compound & space group & case & experiment & method & remark & result \\
\hline
RuPd & #221 & - & - & DFT (r2SCAN) & - & theoretical density 11.93 g/cm³; nearest-neighbor distance averaged over all atoms 2.657 Å; lattice parameter along the a axis 3.069 Å; minimum distance from Ru to any other atom 2.657 Å \\
Mo$_2$FeB$_2$ & #127 & under uniaxial strain of +1% in the [100] direction & - & SCAN & - & magnetic moment 0.46 μ_B/atom \\
CoAu2CuSn4 & P2/m & +0.75% uniaxial strain along [001] & - & DFT (PBEsol) & - & density of electronic states g(E) within roughly 0.2 eV on either side of the Fermi level 0.517 states/eV per atom; strain-induced change in total energy 0.341 meV per atom; uniaxial stress (+ tensile, − compressive) 0.688 GPa \\
Mo2IrCo & P3m1 & - & - & DFT (PBEsol) & - & lattice parameter along the a axis 2.710 Å; unit cell dimension c 8.724 Å; theoretical density 13.26 g/cm³; nearest-neighbor distance averaged over all atoms 2.590 Å; minimum distance from Ir to its nearest neighbors 2.605 Å; longest Ir–neighbour distance in the first coordination sphere 2.710 Å \\
In$_3$PAs$_2$ & #156 & - & In3PAs2 (alloy, F-43m): band gap = 0.7 eV (0 K, transmission edge and photoluminescence) & PBE0 & - & computed energy gap 1.29 eV \\
HfSnGeSi$_3$N$_8$ & #6 & - & - & LAK & doubtful & harmonic mean of the directional hole effective masses 1.671 m₀ \\
HfZrO$_4$ & #115 & +0.5% isotropic strain within the (001) plane & - & HSE06@PBE & - & computed minimum direct band gap 6.333 eV \\
InN & - & +1% isotropic strain within the (0001) plane & - & DFT (PBEsol) & - & lowest Γ-point phonon frequency excluding acoustic modes (imaginary reported as negative) 85.95 cm^-1 \\